Simulation summary

r²SCAN+D4 gives PbCuAsS3 (Pmn21) a volume of 22.7 Å³/atom. As measured, it has a volume of 22.44 Å³/atom (diffraction). SCAN gives Ba2B10O17 (P-1) an energy of formation of -2.80 eV/atom. rVV10 gives sapphire (Al2O3) an energy of formation of -3.20 eV/atom. In the lab, it shows a formation enthalpy of -1675.7 kJ/mol (α). MS2 predicts that the neodymium telluride Nd2Te3 (Pnma) has a volume of 31.9 Å³/atom. In the lab, it shows a volume of 31.72 Å³/atom (153 K, diffraction). rev-vdW-DF2 gives zircon-type ZrSiO4 a lattice constant a of 6.638 Å and a lattice constant c of 6.019 Å. In the lab, ZrSiO4 (I41/amd) shows a = 6.606, c = 5.98 Å (zircon, single crystal, nonmetamict). HSEsol predicts that monoclinic LaNbO4 has a lattice constant a of 7.220 Å, a lattice constant b of 11.373 Å, a lattice constant c of 5.129 Å and a cell angle β of 130.08 degrees. Experimentally, it has a = 7.358, b = 11.538, c = 5.213 Å (single crystal, single-crystal X-ray diffraction, on the paper's own axes). rev-vdW-DF2 predicts that sperrylite (PtAs2) has an elastic constant C33 of 300 GPa, an elastic constant C44 of 69.4 GPa and an elastic constant C66 of 69.4 GPa. SCAN gives the potassium vanadium oxide KV4O10 (Cmcm) a lattice constant a of 3.638 Å, a lattice constant b of 11.472 Å and a lattice constant c of 18.860 Å. When it is measured, a = 3.678, b = 11.612, c = 18.633 Å (diffraction, on the paper's own axes).